Computed values

Compound, Symmetry, System, Method, Remark, Highest optical phonon frequency at Γ [1/cm], expt.
AlInN4Sc2, "P3m1, No. 156", -, MACE-MPA-0 (machine-learned potential), without LO-TO splitting, 703, -
wurtzite GaN, P63mc, +3% biaxial strain in the (11-20) plane, LAK, without LO-TO splitting, 640, "unstrained GaN (P63mc): highest zone-centre phonon = 692 cm⁻¹ (300 K, inelastic x-ray scattering)"
ordered Ga0.2Al0.8P, "Imm2, No. 44", -, GFN1-xTB (tight binding), without LO-TO splitting, 400, -
ordered MgS0.25Se0.75, "R3m, No. 160", -, DFT-PBE, without LO-TO splitting, 357, -
Hg2SSe, P3m1, -2.25% biaxial strain in the (0001) plane, PET-OMat-S (machine-learned potential), without LO-TO splitting, 233, -
Co4HfSc, "F-43m, No. 216", -, SevenNet-0 (machine-learned potential), without LO-TO splitting, 313, -
AsHgPZn2, "P4mm, No. 99", -, PET-OMat-S (machine-learned potential), without LO-TO splitting, 231, -
NaCl-type CdSe, -, +3.6% axial strain in the [111] direction, DFT-PBE, without LO-TO splitting, 77, "unstrained CdSe (wurtzite, P63mc): zone-centre TO phonon = 172 cm⁻¹ (E1 (E perpendicular to c))"
O4SnTi, "Pnc2, No. 30", "uniaxial [010] strain of -2.4%, laterally clamped", DFT-PBE, without LO-TO splitting, 775, -
CuRb5Se3, "P-62m, No. 189", "(11-20) biaxial strain, ε = +3%", PET-OMat-S (machine-learned potential), without LO-TO splitting, 161, -
BrPPbSr, "Pmm2, No. 25", -, DFT-r2SCAN, without LO-TO splitting, 283, -
B1 HfN, -, -, DFT-PBE, without LO-TO splitting, 486, -
K2Se4ZnZr, "F-43m, No. 216", -, SevenNet-0 (machine-learned potential), without LO-TO splitting, 326, -
AlIn2N4Sc, "P2/m, No. 10", -, DFT-PBE, without LO-TO splitting, 616, -
C2NbSi, "P6_3mc, No. 186", -, DFT-PBE, without LO-TO splitting, 688, -
rutile SnO2, P42/mnm, +2.4% shear strain between [100] and [001], AM05, without LO-TO splitting, 718, "unstrained SnO2 (rutile (cassiterite), P42/mnm): highest zone-centre phonon = 773 cm⁻¹ (Raman)"